compound	space group	method	result	measured
Cd₂InGa₃O₈	R3̄m	DFT (PBEsol)	density 6.655 g/cm³; mean distance to the nearest neighbour 2.046 Å; lattice constant a 6.133 Å; lattice constant c 15.55 Å; mean distance from Cd to its 4 nearest neighbours 2.161 Å	-
PdSe₂O₅	C2/c	rVV10	density 4.828 g/cm³; mean distance to the nearest neighbour 1.784 Å; lattice constant a 12.21 Å; lattice constant b 5.675 Å; lattice constant c 7.174 Å; β of the conventional cell 107.7 °	a = 12.198, b = 5.55, c = 7.2 Å (193 K, X-ray diffraction, on the paper's own axes)
Tl₃AsSeS₂	Cm	DFT (PBEsol)	density 7.507 g/cm³; mean distance to the nearest neighbour 2.596 Å; lattice constant a 6.986 Å; lattice constant b 10.11 Å; lattice constant c 5.884 Å; β of the conventional cell 117.8 °	-
Sn₃GeS₇Se	P3m1	PBE+D3(BJ)	density 4.610 g/cm³; mean distance to the nearest neighbour 2.557 Å; lattice constant a 3.626 Å; lattice constant c 23.16 Å; mean distance from Sn to its 6 nearest neighbours 2.587 Å; mean distance from Ge to its 6 nearest neighbours 2.484 Å	-
ordered CdS₀.₅Te₀.₅	Pmn2₁	r2SCAN meta-GGA	density 5.332 g/cm³; mean distance to the nearest neighbour 2.620 Å; lattice constant a 4.399 Å; lattice constant b 8.835 Å; lattice constant c 6.162 Å; mean distance from Te to its 4 nearest neighbours 2.818 Å	-
TiSi₂O₆	C2	DFT (PBEsol)	density 2.503 g/cm³; mean distance to the nearest neighbour 1.647 Å; lattice constant a 9.405 Å; lattice constant b 4.964 Å; lattice constant c 5.687 Å; β of the conventional cell 91.40 °	-
ZrW₂N₃	Cmc2₁	r2SCAN meta-GGA	density 12.83 g/cm³; mean distance to the nearest neighbour 2.189 Å; lattice constant a 2.951 Å; lattice constant b 15.04 Å; lattice constant c 5.845 Å; mean distance from W to its 6 nearest neighbours 2.228 Å	-
CoPdNi₆Ge₄Si₄	Cm	DFT (PBE)	density 7.195 g/cm³; mean distance to the nearest neighbour 2.337 Å; lattice constant a 10.84 Å; lattice constant b 6.675 Å; lattice constant c 7.979 Å; β of the conventional cell 132.6 °	-
Ga4Te2SeS	Cm	r2SCAN+D3(BJ)	density 4.997 g/cm³; mean distance to the nearest neighbour 2.456 Å; lattice constant a 16.60 Å; lattice constant b 3.889 Å; lattice constant c 6.662 Å; β of the conventional cell 94.45 °	-
LaYNb₂O₈	C2	DFT-LDA	density 6.058 g/cm³; mean distance to the nearest neighbour 1.937 Å; lattice constant a 7.055 Å; lattice constant b 11.00 Å; lattice constant c 5.057 Å; β of the conventional cell 130.9 °	-
Zr₁₀AlGaSn₆	P3̄1m	r2SCAN meta-GGA	density 7.390 g/cm³; mean distance to the nearest neighbour 2.871 Å; lattice constant a 8.703 Å; lattice constant c 5.896 Å; mean distance from Al to its 8 nearest neighbours 2.805 Å; mean distance from Ga to its 8 nearest neighbours 2.794 Å	-
HfZr2Ta3N6	P-62m	DFT (PBE)	density 12.10 g/cm³; mean distance to the nearest neighbour 2.228 Å; lattice constant a 5.299 Å; lattice constant c 5.578 Å; mean distance from Zr to its 6 nearest neighbours 2.297 Å; mean distance from Hf to its 6 nearest neighbours 2.279 Å	-
Li₂CuMoWO₈	P1	DFT (PBE)	density 5.492 g/cm³; mean distance to the nearest neighbour 1.869 Å; lattice constant a 5.104 Å; lattice constant b 5.487 Å; lattice constant c 6.002 Å; mean distance from W to its 5 nearest neighbours 1.896 Å	-
Ga₄N₃As	Cm	DFT (PBEsol)	density 5.936 g/cm³; mean distance to the nearest neighbour 2.023 Å; lattice constant a 12.61 Å; lattice constant b 3.356 Å; lattice constant c 5.895 Å; β of the conventional cell 117.4 °	-
RuTeSe	P2₁3	DFT (PBEsol)	density 8.773 g/cm³; mean distance to the nearest neighbour 2.539 Å; lattice constant a 6.153 Å; mean distance from Te to its 4 nearest neighbours 2.608 Å; mean distance from Se to its 4 nearest neighbours 2.547 Å	-
ordered Al₀.₈₇₅In₀.₁₂₅N	P3m1	r2SCAN meta-GGA	density 3.933 g/cm³; mean distance to the nearest neighbour 1.900 Å; lattice constant a 6.318 Å; lattice constant c 5.078 Å; mean distance from In to its 4 nearest neighbours 2.103 Å; mean distance from Al to its 4 nearest neighbours 1.902 Å	-
TiNiSi	P6̄2m	DFT (PBEsol)	density 5.792 g/cm³; mean distance to the nearest neighbour 2.376 Å; lattice constant a 6.105 Å; lattice constant c 3.587 Å; mean distance from Si to its 12 nearest neighbours 2.631 Å	-
AlGa3N4	P-43m	DFT (PBEsol)	density 5.446 g/cm³; mean distance to the nearest neighbour 1.915 Å; lattice constant a 4.466 Å; mean distance from Ga to its 4 nearest neighbours 1.947 Å	-
ordered BeSe₀.₅S₀.₅	P4̄m2	DFT (PBEsol)	density 3.454 g/cm³; mean distance to the nearest neighbour 2.140 Å; mean distance from Se to its 4 nearest neighbours 2.201 Å; mean distance from S to its 4 nearest neighbours 2.120 Å	-
elpasolite-type Cs₂AgInF₆	-	r2SCAN meta-GGA	density 5.386 g/cm³; mean distance to the nearest neighbour 2.349 Å; lattice constant a 9.057 Å; mean distance from F to its 2 nearest neighbours 2.264 Å	-
Hf₂ZrC₃	P2/m	DFT (PBEsol)	density 10.82 g/cm³; mean distance to the nearest neighbour 2.309 Å; lattice constant a 5.668 Å; lattice constant b 3.272 Å; lattice constant c 8.013 Å; β of the conventional cell 90.02 °	-
Ca3SiGe5	R3	DFT (PBE)	density 4.031 g/cm³; mean distance to the nearest neighbour 2.693 Å; lattice constant a 6.984 Å; lattice constant c 14.96 Å; mean distance from Ge to its 3 nearest neighbours 2.555 Å; mean distance from Si to its 3 nearest neighbours 2.490 Å	-
K₃RbF₂Cl₂	Pm	DFT (PBE)	density 2.211 g/cm³; mean distance to the nearest neighbour 2.744 Å; lattice constant a 6.010 Å; lattice constant b 5.959 Å; lattice constant c 6.535 Å; β of the conventional cell 90.06 °	-
SnGeSb₂Se₅	Cm	DFT (PBE)	density 5.351 g/cm³; mean distance to the nearest neighbour 2.691 Å; lattice constant a 13.23 Å; lattice constant b 5.825 Å; lattice constant c 9.389 Å; β of the conventional cell 134.7 °	-
KTl2Bi3S6	C2/m	r2SCAN meta-GGA	density 6.423 g/cm³; mean distance to the nearest neighbour 2.930 Å; lattice constant a 7.140 Å; lattice constant b 12.37 Å; lattice constant c 7.793 Å; β of the conventional cell 107.8 °	-
SiC3	P-4m2	DFT (PBE)	density 3.293 g/cm³; mean distance to the nearest neighbour 1.696 Å; mean distance from C to its 4 nearest neighbours 1.712 Å; mean distance from Si to its 4 nearest neighbours 1.837 Å	-
Sn3SiGe4	P-43m	DFT (PBEsol)	density 5.285 g/cm³; mean distance to the nearest neighbour 2.516 Å; lattice constant a 5.963 Å; mean distance from Si to its 4 nearest neighbours 2.448 Å; mean distance from Sn to its 4 nearest neighbours 2.629 Å	-
In₆Al₄As₈SbP	P1	DFT (PBEsol)	density 4.900 g/cm³; mean distance to the nearest neighbour 2.521 Å; lattice constant a 7.275 Å; lattice constant b 8.417 Å; lattice constant c 9.392 Å; mean distance from Sb to its 4 nearest neighbours 2.680 Å	-
Al₂Ga₄As₃I₃	Cm	rVV10	density 4.431 g/cm³; mean distance to the nearest neighbour 2.591 Å; lattice constant a 16.22 Å; lattice constant b 4.073 Å; lattice constant c 11.03 Å; β of the conventional cell 105.2 °	-
InAl₂P₃	P3m1	DFT (PBEsol)	density 3.289 g/cm³; mean distance to the nearest neighbour 2.396 Å; lattice constant a 3.954 Å; lattice constant c 19.52 Å; mean distance from P to its 4 nearest neighbours 2.429 Å	-
Hf₄ZrTiN₆	C2/m	DFT (PBEsol)	density 11.63 g/cm³; mean distance to the nearest neighbour 2.210 Å; lattice constant a 5.468 Å; lattice constant b 9.491 Å; lattice constant c 5.465 Å; β of the conventional cell 109.4 °	-
Mg₂ZnAl₂Si₃N₈	Pm	DFT (PBEsol)	density 3.594 g/cm³; mean distance to the nearest neighbour 1.812 Å; lattice constant a 5.520 Å; lattice constant b 3.059 Å; lattice constant c 9.978 Å; β of the conventional cell 92.65 °	-